According to r2SCAN+D4, InAl2P2As [I-4m2, tetragonal] has an E_f of -0.56 eV per atom.

At the HSE06 level, In4PBi3 [P-43m] shows a computed VBM–CBM gap of 0.00 eV.

At the HSE06+D3(BJ) level, Cu2VTeS3 [Cm] (+1.5% biaxial strain in the (001) plane, other dimensions held) shows an average DOS within approximately ±0.2 eV of the Fermi level of 0.348 states/eV per atom, an E_strained − E_unstrained of 3.141 meV atom⁻¹ and an average in-plane stress (tensile positive) of 1.564 GPa.

According to PET-OMat-S (machine-learned potential), the gadolinium copper oxide GdCuO2 [P63/mmc, hexagonal] (under 4.5 GPa pressure) has a min. optical phonon freq. at Γ (imag. as negative) of 40.92 cm^-1.

According to DD-r2SCANH, BeAg2SiS4 [I-4] has a computed direct gap Eg,dir of 3.988 eV.

At the PET-OMat-S (machine-learned potential) level, the aluminum oxide Al2O3 [Cmc21, orthorhombic] (biaxially strained by +3% in the (001) plane) shows a κl,avg (300 K) of 37.89 W/m·K and a κl,avg (300 K, no isotope scattering) of 37.97 W/m·K. In experiments on unstrained Al2O3 (phase not stated), the thermal conductivity is 0.35 W/(cm K) (ceramic, 99.7 grade).

At the LDA level, SrH2PbO2BrCl [Cm, monoclinic] (+1% [100] uniaxial strain) shows a computed VBM–CBM gap of 3.09 eV.

According to HSE06, Al4Sb3Se [Pmm2] (remark: without LO-TO splitting) has a highest Γ-point phonon frequency of 340 cm^-1.

At the HSEsol level, the Sr-Mg-La compound SrMg2La [P4/mmm, tetragonal] shows a computed VBM–CBM gap of 0.00 eV.

At the r2SCAN+D3(BJ) level, ordered Mg0.5Hg0.5S [R-3m, rhombohedral] shows an E_f of -0.95 eV per atom.

According to PBEsol, FeB-type LaSi has a λe-ph of 0.483 and an electron mean free path λ (300 K) of 3.130 nm.

According to HSE06, Ca3SrNb2O9 [P-3m1] has an E_f of -2.87 eV per atom.

At the r²SCAN level, the Zr-Ta-In compound Zr2TaIn [P4/mmm, tetragonal] shows an E_f of -0.17 eV per atom.

At the LDA level, Ni6InSb [P-6m2] (on the lattice of Pd6InSb) shows an average DOS within approximately ±0.2 eV of the Fermi level of 1.255 states/eV per atom.

According to rVV10, CuAlCOCl4 [P-1] (+0.5% uniaxial strain along [100]) (remark: without LO-TO splitting) has a highest Γ-point phonon frequency of 2078 cm^-1.

According to r²SCAN, the Al-Pt compound Al2Pt [I4/mcm, tetragonal] (in the unit cell of Al2Cu) has an out-of-plane (c-axis) ρλ product of 11.90 10⁻¹⁶ Ω m².

At the r2SCAN0 level, LiZnPS4 [I-4] shows a computed direct gap Eg,dir of 5.286 eV.

At the PET-OMat-S+D3(BJ) (machine-learned potential) level, antiperovskite Mg3NBi shows a polycrystalline longitudinal sound velocity of 5.030 km s⁻¹, a S-wave velocity of the polycrystalline material of 2.977 km s⁻¹ and a θD from elastic constants of 384.0 K.

According to r2SCAN+D3(BJ)-ATM, GeBiTe3 [R-3] has a harmonic average of the effective mass of holes over crystal directions of 0.609 mₑ.

At the PBEsol level, the Ta-Nb-Mn compound TaNbMn [Imma, orthorhombic] shows an E_f of -0.01 eV per atom.

According to PBEsol, anti-K2NiF4-type Ca4Sb2O has an atomic volume of 24.8 Å^3/atom. In the lab, it shows a volume of 25.53 Å³/atom (diffraction).

According to rVV10, Bi3SbSe2Te4 [R3m, rhombohedral] (+0.75% [1-100] uniaxial strain) has an atomic volume of 33.5 Å^3/atom.

According to sX-LDA, CaMg2NBi [P4/mmm, tetragonal] (remark: doubtful: it includes the strain energy of another functional's geometry) has a formation energy referenced to the Pm-3m phases of Ca3NBi and Mg3NBi of 19.52 meV atom⁻¹.

According to PBEsol, W2C [Pnnm] has an average DOS within approximately ±0.2 eV of the Fermi level of 0.501 states/eV per atom, an unscreened plasma energy averaged over polarisation directions of 6.340 eV and a ρ × λ (directional average) of 7.915 10⁻¹⁶ Ω m².

At the PBEsol level, ordered Mg0.25Zn0.75Te0.25S0.5Se0.25 [Amm2, orthorhombic] shows an E_f of -0.74 eV per atom.

At the PET-OMat-S (machine-learned potential) level, LiTlGeF6 [P312, trigonal] shows an atomic volume of 16.3 Å^3/atom.

At the PBEsol level, the Y-Pd-Al compound YPd2Al [R-3m, rhombohedral] shows a bulk modulus B of 99 GPa.

At the HSE12 level, ordered Sr0.5Ca0.5Mg2InSn [Amm2, orthorhombic] shows an atomic volume of 27.4 Å^3/atom.

According to PBEsol, the Hf-Mo-Cu compound Hf2MoCu [Fm-3m, cubic] has an elastic constant C44 of 77.21 GPa, a ν_VRH of 0.325, a polycrystalline longitudinal sound velocity of 4.427 km s⁻¹, a S-wave velocity of the polycrystalline material of 2.256 km s⁻¹ and a θD from elastic constants of 292.8 K.

According to rSCAN, the titanium tungsten silicide TiWSi2 [Pmn21, orthorhombic] has an E_f of -0.38 eV per atom.

According to LDA, the titanium rhodium nickel boride TiRh2NiB [P4/mmm, tetragonal] has an average DOS within approximately ±0.2 eV of the Fermi level of 1.258 states/eV per atom, a spin polarization near EF of 35.67 % and a highest spin moment of any atom of 0.371 μB.

According to vdW-DF3-opt2, the sodium zinc tin sulfide Na2ZnSnS4 [I-42m, tetragonal] has an E_f of -0.88 eV per atom.